DFT results

DFT-PBEsol gives InCuS2 in Fdd2 (I-4 ordering) (remark: doubtful: it relaxed to a cell whose proportions differ from the given one's by over 8%) an atomic volume of 21 Å3/atom. In experiments on InCuS2 (I-42d), the volume is 21.20 Å³/atom (diffraction).
DFT-r2SCAN predicts that Ge5STe4 in R-3m has an atomic volume of 25 Å3/atom.
vdW-DF2 predicts that Ag3Pd in P6_3/mmc has a formation enthalpy of -0.1 eV/atom.
DFT-PBEsol predicts that Mn2Mg2S3Se in Cm (+1% [001] uniaxial strain) has a net magnetization of 0.0 μB per atom.
DFT-PBEsol gives InTa7 in Cmmm (under an applied pressure of 9 GPa) an atomic volume of 17 Å3/atom.
DFT-PBEsol predicts that Ti2Pt3Rh3 in R-3m has a formation enthalpy of -0.8 eV/atom.
PBEsol+DMFT predicts that Ta4W2Mo3 in P-3m1 has a long-time d-shell moment in the paramagnet (maximum over sites) of 0.032 Bohr magnetons, a max. d-shell μ_inst of 1.740 Bohr magnetons and a QP mass enhancement of 1.032.
vdW-DF gives Cd3Hg2S4Te in R3m a calculated band gap of 0.0 eV.
GLLB-SC predicts that Sc2Ga4AlInO12 in C2 (+2% uniaxial strain along [100]) (remark: doubtful: the differences between the cells may be largely numerical noise or rounding) has a directionally averaged hole effective mass (harmonic mean) of 2.724 mₑ.
HSE06+D3 gives Nb2O5 in P-1 (under an applied pressure of 12 GPa) an atomic volume of 10 Å3/atom. When Nb2O5 (C2/c) at ambient pressure is measured, the volume is 11.91 Å³/atom (diffraction).
SevenNet-0 (machine-learned potential) predicts that Ge3AsO4F3 in P1 (remark: doubtful: it relaxed to a cell whose proportions differ from the given one's by over 8%) has an atomic volume of 19 Å3/atom.
DFT (LDA) predicts that Sn2CdPbSe4 in P2/m has a formation enthalpy of -0.4 eV/atom.
DFT-PBEsol predicts that NbTaCN in C2/m has an atomic volume of 11 Å3/atom.
DFT-r2SCAN predicts that RhCaAs in P2_13 (under an applied pressure of 4 GPa) has a lattice parameter a of 6.280 Å, a density ρ of 5.845 g/cm³, an avg. NN distance rNN of 2.555 Å, a minimum distance from Ca to its nearest neighbors of 3.037 Å, a distance from Ca to its farthest first-shell neighbor of 3.851 Å and a (V − V0)/V0 of -4.066 %.
GLLB-SC predicts that GeSeO in P3_1 has a directionally averaged hole effective mass (harmonic mean) of 1.086 mₑ.
DFT-r2SCAN gives PdFeCo2 in P4/nmm a mean density of states in a window of roughly ±0.2 eV centred on EF of 0.660 states/eV per atom, a spin polarization around the Fermi energy of -62.81 %, a largest local spin magnetic moment μ_spin of 3.002 Bohr magnetons and a M_orb for the most magnetic atomic species of 0.050 Bohr magnetons.
r²SCAN+D3(BJ) predicts that C3H6N10O3 in P1 (under an applied pressure of 6 GPa) (remark: doubtful) has an electron band mass of 4.56 mₑ.
DFT-r2SCAN gives GaCdAgTe3 in Cc (remark: doubtful) a directionally averaged hole effective mass (harmonic mean) of 0.144 mₑ.
MACE-MPA-0 (machine-learned potential) predicts that CuCo4Ta3 in Pmmm has a compression modulus of 209 GPa.
SCAN+rVV10 gives Ge2BiSe3 in C2/m a calculated direct band gap of 0.445 eV.
MS0 gives 3R-FeCuO2 a calculated band gap of 0.2 eV. Experimentally, FeCuO2 (R-3m) has a band gap of 1.5 eV (delafossite).
SevenNet-0 (machine-learned potential) predicts that Al3NiCoIrZr3 in P-6 has an atomic volume of 17 Å3/atom.
WC gives MgAg2SiO4 in I-4 (under an applied pressure of 6 GPa) (remark: doubtful) a directionally averaged hole effective mass (harmonic mean) of 2.422 mₑ.
PET-OMAD-S (machine-learned potential) predicts that SnSi5C2 in Pmm2 has a polycrystalline shear modulus in the Voigt-Reuss-Hill approximation of 51.22 GPa, an E_Hill of 132.9 GPa, a Poisson's ratio (Voigt–Reuss–Hill average) of 0.297, a vL (polycrystal) of 6.623 km/s, a shear sound speed (polycrystalline) of 3.557 km/s and a ΘD (elastic) of 484.7 K.
LAK gives NbBaP2O8 in P-3m1 a mean density of states in a window of roughly ±0.4 eV centred on EF of 0.393 states/eV per atom.
MACE-MPA-0 (machine-learned potential) predicts that Al6Cu2CoIr in P3m1 (applied [0001]–[1-100] shear of +6.75%) has a strain energy per atom of 15.14 meV/atom and a stress in shear of 4.748 GPa.
OFR2 gives In2Ag4Ca3 in C2/m a mean density of states in a window of roughly ±0.2 eV centred on EF of 0.548 states/eV per atom.
B3PW91 gives RuGa2 in Fddd (+0.5% biaxial strain in the (001) plane) a calculated band gap of 1.0 eV. Experiment gives unstrained RuGa2 (Fddd) an optical gap of 0.85 eV (298 K).
DFT-r2SCAN predicts that CdO in Fm-3m (+2% isotropic strain within the (110) plane) has an atomic volume of 13 Å3/atom. Measurements on unstrained CdO (Fm-3m) find a volume of 12.94 Å³/atom (diffraction).
DFT-PBEsol gives Zn3MgS4 in R3m a formation enthalpy of -1.0 eV/atom.
DFT-HSE06 gives B3 MgTe (under an applied pressure of 4.5 GPa) an electron band mass of 0.35 mₑ.
PET-OMAD-S (machine-learned potential) gives CoHfGe in Pnma an atomic volume of 15 Å3/atom.